DFT results

[PBEsol] La2SbS (Imma, #74): ΔEf = -1.68 eV per atom
[r²SCAN] HfZr3Si2Ge2 (Pm): atomic volume = 18.0 A^3/atom
[MGGAC] Co (Fm-3m, #225): net spin moment = 1.81 Bohr magnetons per atom [experiment: saturation moment per atom = 1.7 μB (fcc, bulk phase value)]
[PET-OMAD-S (machine-learned potential)] V5Nb3 (P4/mmm) (remark: without LO-TO splitting): ω_max(Γ) = 259 cm-1
[HSE06] Sc4CoRu3C8 (I-42m, #121), P = 6 GPa: atomic volume = 10.8 A^3/atom
[r²SCAN] WCoNi2Ge2 (P4mm): ΔEf = 0.05 eV per atom
[r²SCAN+D3(BJ)] 1T-TaS2: atomic volume = 19.3 A^3/atom [experiment: TaS2 (Fmm2): volume = 35.06 Å³/atom (diffraction)]
[r²SCAN] TaMnCo2 (P4/mmm, #123), uud state (remark: doubtful: it includes the strain energy of another functional's geometry): energy relative to the ferromagnetically initialized state = 214.4 meV per Mn atom
[MS2] trigonal Se (P3121, #152), +4.5% axial strain in the [11-20] direction: calculated direct band gap = 1.455 eV [experiment: unstrained Se (P3221): smallest direct gap = 1.95 eV (at an unstated temperature)]
[LDA] C4H4S2 (P21, #4): ΔEf = 0.21 eV per atom
[r²SCAN+D3(BJ)] Ti2Ta2S5Se3 (P3m1), at 3 GPa: atomic volume = 19.0 A^3/atom
[r²SCAN+SOC] Magnéli phase W18O49, -0.75% (001) biaxial strain: calculated band-gap energy = 0.00 eV
[SevenNet-l3i5 (machine-learned potential)] Ca2Ge3O8 (C2/m, #12) (remark: without LO-TO splitting): ω_max(Γ) = 666 cm-1
[r²SCAN+D3(BJ)] C12H12N2Se2 (P-1, #2): atomic volume = 10.5 A^3/atom
[SCAN+rVV10] Au5AgSb (P4/mmm, #123): ΔEf = 0.00 eV per atom
[PET-OMat-S (machine-learned potential)] NbCoNi2Al4 (P4/mmm, #123): bulk modulus K = 147 GPa